Computed values

optB86b-vdW gives VSeS (#187) (on the lattice of WSeS) a DOS within ~0.4 eV of E_F of 0.522 states/eV per atom, a degree of spin polarisation around E_F of -11.31 % and a maximum local spin moment of 0.785 μB.
r²SCAN0 gives rhombohedral BaTiO3 (R3m) a calculated direct gap E_g,dir of 5.585 eV. Measurements on BaTiO3 (tetragonal, P4mm) find a smallest direct gap of 3.13 eV (single crystal, 298 K, from k^2 extrapolation, optical absorption edge).
HSE06@PBE predicts that ordered Ge0.125Si0.875 (#215) (-2.25% biaxial strain in the (001) plane, other dimensions held) has a calculated E_gap of 0.8 eV.
GGA-PBE predicts that AuCuSn2 (P-3m1) has a DOS within ~0.2 eV of E_F of 0.322 states/eV per atom and an average band velocity magnitude at E_F of 11.71 10⁵ m/s.
r2SCAN meta-GGA predicts that ordered Mg0.5Cd0.5Se (#160) (-0.5% biaxial strain in the (10-10) plane) has a volume per atom of 27 Å3/atom.
GGA-PBE predicts that EuBi2O4Br (#123) (+2.4% biaxial strain in the (001) plane) has a volume per atom of 19 Å3/atom. Experimentally, unstrained EuBi2O4Br (P4/mmm) has a volume of 17.46 Å³/atom (diffraction).
GGA-PBE gives Y2InN3 (P-3m1) (+2% uniaxial strain along [0001], other dimensions held) a calculated E_gap of 0.6 eV.
rev-vdW-DF2 gives MgGeN2 (#156) (remark: without LO-TO splitting) a maximum zone-center phonon frequency (no LO-TO splitting) of 798 1/cm.